Simulation summary

Q: What does LDA give for AlNbO₄ (Imm2, No. 44) (under biaxial strain of +3% in the (001) plane) (remark: doubtful)?
A: The directionally averaged hole effective mass (harmonic mean) is 3.024 m_0.

Task: estimate the PBE result for SnCd₃Zn₂O₆ (P3m1, No. 156).
Answer: near-Fermi-level density of states (DOS, window half-width ≈ 0.4 eV) 0.065 states/eV per atom

Q: What does PET-OMat-S (machine-learned potential) give for CaMgAsI (Pmm2, No. 25)?
A: The incompressibility is 23 GPa.

Task: estimate the HSE06@PBE result for In₂GaAlP₂As₂ (Pm, No. 6) (Pm chemical order, 62% hetero-pairs).
Answer: computed band gap 1.14 eV

Task: estimate the HSE06@PBE result for ordered Sn₀.₅Si₀.₅O₂ (Cc, No. 9) (uniaxial strain ∥ [010]: +2.4%).
Answer: computed band gap 4.89 eV

Q: What does PBEsol give for MnFeCo₂ (P4/mmm, No. 123)?
A: The formation energy per atom is -0.01 eV per atom.

Q: What does rev-vdW-DF2 give for ZrTi₂Si₂Ge (Cmmm, No. 65) (uniaxial strain ∥ [100]: +0.75%)?
A: The average volume per atom is 16.5 Å3/atom.

Task: estimate the r²SCAN result for C (Fd-3m) (+3% uniaxial strain along [001]).
Answer: strain energy E_s 16.59 meV atom⁻¹ and uniaxial stress (tension positive) 31.72 GPa

Q: What does r²SCAN give for PbSi7C8 (P3m1)?
A: The formation energy per atom is -0.01 eV per atom.

Task: estimate the PBEsol result for tetragonal CaTiO₃ perovskite (under biaxial strain of -1.2% in the (001) plane).
Answer: computed band gap 2.41 eV
In experiments on unstrained CaTiO3 (orthorhombic, Pnma), the band gap is 3.6 eV.

Task: estimate the PET-OMat-S (machine-learned potential) result for ordered In₀.₂Sc₀.₈N (R3̄m, No. 166).
Answer: softest optical mode frequency at q = 0 (negative if unstable) 94.47 cm-1

Task: estimate the r2SCAN+rVV10 result for ordered SnTe₀.₅Se₀.₅ (P4/mmm, No. 123).
Answer: average volume per atom 29.4 Å3/atom

Q: What does MACE-MPA-0 (machine-learned potential) give for Ge₃SnTi₂O₉ (P4/mmm, No. 123) (remark: without LO-TO splitting)?
A: The highest optical phonon frequency at Γ is 841 cm-1.

Q: What does PET-OMAD-S (machine-learned potential) give for CdSnSeTe (P3m1, No. 156) (in the CdZnSeTe lattice)?
A: The softest optical mode frequency at q = 0 (negative if unstable) is -46.96 cm-1.

Q: What does SevenNet-0 (machine-learned potential) give for AgInPCl (P6̄m2, No. 187)?
A: The formation energy per atom is -0.03 eV per atom.

Q: What does PBE+D3(BJ) give for BiSb₃Te₆ (R3m, No. 160) (under biaxial strain of +0.5% in the (0001) plane)?
A: The lattice parameter along the a axis is 4.323 Å, the c is 59.56 Å, the crystal density is 6.926 g/cm^3, the average nearest-neighbour interatomic distance is 3.054 Å, the shortest Bi–neighbor distance in the first coordination shell is 3.064 Å and the distance from Bi to its farthest first-shell neighbor is 3.234 Å.

Task: estimate the r²SCAN result for gaspéite (NiCO₃) (in the ferromagnetic phase).
Answer: max. atomic spin moment m_s 1.704 μ_B
In the lab, NiCO3 (R-3c) shows an ordered moment of 1.9 μB (for Ni, at 4.5 K, by neutron diffraction, on a powder).

Task: estimate the PBE result for HfScB₂ (Pmc2₁, No. 26).
Answer: near-Fermi-level density of states (DOS, window half-width ≈ 0.2 eV) 0.655 states/eV per atom

Task: estimate the SevenNet-l3i5 (machine-learned potential) result for W₂MoO₉ (P3̄m1, No. 164).
Answer: C44 191.2 GPa, Poisson's ratio (Voigt–Reuss–Hill average) 0.277, v_L (polycrystal) 7.855 km/s, polycrystalline transverse sound velocity 4.362 km/s and Debye temperature Θ_D from the average sound velocity 595.0 K

Q: What does PBEsol give for NiWMo₂ (Cmm2, No. 35) (uniaxial strain ∥ [100]: -0.8%)?
A: The near-Fermi-level density of states (DOS, window half-width ≈ 0.2 eV) is 0.770 states/eV per atom, the mean carrier speed at the Fermi energy is 4.693 10⁵ m/s, the strain energy E_s is 0.574 meV atom⁻¹ and the uniaxial stress (tension positive) is -1.636 GPa.

Q: What does PBEsol give for LiCu₇O₄ (C2/m, No. 12)?
A: The directionally averaged hole effective mass (harmonic mean) is 0.446 m_0.

Q: What does PBE give for ZrSSe (R3m) (remark: doubtful: differences from other cells or methods may come from unequal k-meshes, smearings or other settings)?
A: The C44 is 21.27 GPa.

Q: What does PBE give for KTaO3 (Pm-3m) (+2.4% biaxial strain in the (111) plane)?
A: The strain energy E_s is 15.13 meV atom⁻¹ and the average of the two in-plane principal stresses (tension taken as positive) is 7.929 GPa.

Q: What does r²SCAN give for Al (Fm-3m)?
A: The C44 is 50.10 GPa.
Measurements on it find a C44 of 28.2 GPa (300 K).

Task: estimate the PBE result for Y₂PTe₂Se (P3̄m1, No. 164).
Answer: crystal density 5.805 g/cm^3, average nearest-neighbour interatomic distance 2.877 Å, lattice parameter along the a axis 3.996 Å, c 11.23 Å and average nearest-neighbor distance at the 6-coordinate Se site 2.837 Å

Task: estimate the PBEsol result for ordered Ge₀.₁₂₅Si₀.₈₇₅ (Amm2, No. 38).
Answer: softest optical mode frequency at q = 0 (negative if unstable) 82.62 cm-1

Task: estimate the PBE+D3(BJ) result for AlBNP (P6̄m2, No. 187).
Answer: lattice parameter along the a axis 3.161 Å, c 6.477 Å, crystal density 2.453 g/cm^3, average nearest-neighbour interatomic distance 1.825 Å, shortest N–neighbor distance in the first coordination shell 1.825 Å and distance from N to its farthest first-shell neighbor 1.825 Å

Q: What does PBEsol give for ThIrZn (P-62m)?
A: The near-Fermi-level density of states (DOS, window half-width ≈ 0.2 eV) is 0.658 states/eV per atom.

Task: estimate the MACE-MPA-0 (machine-learned potential) result for rutile RhO₂.
Answer: formation energy per atom -0.94 eV per atom
In experiments on it, the formation enthalpy is -244.9 kJ/mol (powder, 298.15 K, solid-state EMF cell).

Task: estimate the PBE result for ZrO₂ (P4₂/nmc, No. 137) (under biaxial strain of -1.2% in the (001) plane).
Answer: softest optical mode frequency at q = 0 (negative if unstable) 98.08 cm-1

Task: estimate the SCAN result for PbLaFeTiO₆ (F4̄3m, No. 216) (remark: doubtful: the run may have ended in a false, metastable or unconverged electronic or spin state).
Answer: near-Fermi-level density of states (DOS, window half-width ≈ 0.2 eV) 0.655 states/eV per atom, spin polarization near E_F -43.27 % and max. atomic spin moment m_s 2.008 μ_B

Task: estimate the rVV10 result for SnWS2Se2 (P3m1) (on the lattice of SnGeS2Se2).
Answer: average nearest-neighbour interatomic distance 2.609 Å and average nearest-neighbor distance at the 6-coordinate W site 2.582 Å